First-principles data

At the LDA level, MgBi₂TiO₆ in No. 146 ((0001) in-plane biaxial strain of -0.8%) shows an atomic volume of 11.9 A^3/atom. According to LDA, ordered HgSe₀.₅Te₀.₅ in No. 156 has an atomic volume of 30.8 A^3/atom. According to PBE, DyNi₄P₁₂ in No. 204 has an atomic volume of 14.5 A^3/atom. According to PET-OMAD-S (machine-learned potential), ordered InP₀.₅As₀.₂₅Sb₀.₂₅ in No. 25 (under uniaxial strain of +2.25% in the [010] direction) has an atomic volume of 28.5 A^3/atom. According to SevenNet-l3i5 (machine-learned potential), GeHfO₄ in No. 65 (under uniaxial strain of -0.8% in the [001] direction) has an atomic volume of 11.2 A^3/atom. Experimentally, unstrained GeHfO4 (I41/a) has a volume of 10.34 Å³/atom (diffraction). At the r2SCAN+D3(BJ) level, ordered In₀.₅Ga₀.₅Se in No. 160 (at 4 gigapascals) shows an atomic volume of 24.3 A^3/atom. At the rev-vdW-DF2 level, Sn2OF2 in C2/m (-2.25% uniaxial strain along [001]) shows an atomic volume of 18.6 A^3/atom. Measurements on unstrained Sn2OF2 (C2/m) find a volume of 18.87 Å³/atom (diffraction). According to PBEsol, ordered In₀.₇₅Ga₀.₂₅N in No. 6 ((001) in-plane biaxial strain of +1%) has an atomic volume of 14.6 A^3/atom. At the PET-OMat-S (machine-learned potential) level, Ba2Hf2As3Br3 in P-6m2 shows an atomic volume of 29.2 A^3/atom. At the PET-OMAD-S+D3(BJ) (machine-learned potential) level, RbCdBr3 in P63mc shows an atomic volume of 30.4 A^3/atom. According to PBEsol, low quartz (SiO₂) (under uniaxial strain of -1% in the [0001] direction) has an atomic volume of 12.8 A^3/atom. In the lab, unstrained SiO2 (P3221) shows a volume of 12.54 Å³/atom (diffraction). According to PBEsol, ScInAlN₃ in No. 156 ((0001) in-plane biaxial strain of +2%) has an atomic volume of 11.0 A^3/atom. According to MACE-MPA-0 (machine-learned potential), W₂RuAl₅ in No. 123 has an atomic volume of 14.8 A^3/atom. At the PBE+U level, Eu₂ZnGe₂O₇ in No. 113 shows an atomic volume of 15.4 A^3/atom. According to PBEsol, ordered MgS₀.₅Se₀.₅ in No. 8 has an atomic volume of 24.3 A^3/atom. At the SevenNet-0 (machine-learned potential) level, Ba₄TiSn₃O₁₂ in No. 229 shows an atomic volume of 14.3 A^3/atom. According to SevenNet-0 (machine-learned potential), LaAgOS in No. 119 has an atomic volume of 20.1 A^3/atom. When LaAgOS (P4/nmm) is measured, the volume is 18.53 Å³/atom (diffraction). According to PET-MAD-S 1.6 (machine-learned potential), ordered Hf₀.₈Zr₀.₂N in No. 139 has an atomic volume of 11.7 A^3/atom. According to PET-MAD-S 1.6 (machine-learned potential), TiMo₃N₂ in No. 44 has an atomic volume of 11.9 A^3/atom. According to MACE-MPA-0 (machine-learned potential), CuAu-ordered InGaSb2 in P-4m2 has an atomic volume of 32.9 A^3/atom. At the rev-vdW-DF2 level, CdPbO₂ in No. 99 (at 6 gigapascals) shows an atomic volume of 15.5 A^3/atom. According to PBE, TiNb₅ in No. 10 has an atomic volume of 18.0 A^3/atom. At the BLYP level, Cu3Au-type Pt₃In shows an atomic volume of 17.7 A^3/atom. When Pt3In (Pm-3m) is measured, the volume is 15.86 Å³/atom (diffraction). According to MACE-MPA-0 (machine-learned potential), MnFe2Co in R-3m has an atomic volume of 11.2 A^3/atom. At the MACE-MPA-0 (machine-learned potential) level, InCu3O2 in Pmma (at 4 GPa) shows an atomic volume of 14.4 A^3/atom. At the PET-OMat-S (machine-learned potential) level, kesterite-type Cu₂ZnSnS₄ (under uniaxial strain of -3% in the [001] direction) shows an atomic volume of 20.2 A^3/atom. In the lab, unstrained Cu2ZnSnS4 (I-4) shows a volume of 20.02 Å³/atom (293 K, diffraction). At the Stillinger-Weber (force field) level, CdHgTe2 in P3m1 (-2% biaxial strain in the (0001) plane) shows an atomic volume of 33.0 A^3/atom. At the SevenNet-0 (machine-learned potential) level, LiNbO₃ in No. 146 (R3 ordering, 43% unlike pairs) shows an atomic volume of 12.2 A^3/atom. When LiNbO3 (R3c) is measured, the volume is 10.61 Å³/atom (293 K, diffraction). At the PET-OMat-S (machine-learned potential) level, FeWSn₂ in No. 4 ((010) in-plane biaxial strain of +0.8%) shows an atomic volume of 18.3 A^3/atom. According to PET-MAD-S 1.6 (machine-learned potential), NbMo in No. 221 has an atomic volume of 16.9 A^3/atom. According to PET-OMat-S (machine-learned potential), NiTi₂ in No. 225 has an atomic volume of 16.6 A^3/atom. As measured, NiTi2 (Fd-3m) has a volume of 15.11 Å³/atom (diffraction). At the SevenNet-l3i5 (machine-learned potential) level, BaAl₂SnO₆ in No. 155 shows an atomic volume of 11.4 A^3/atom.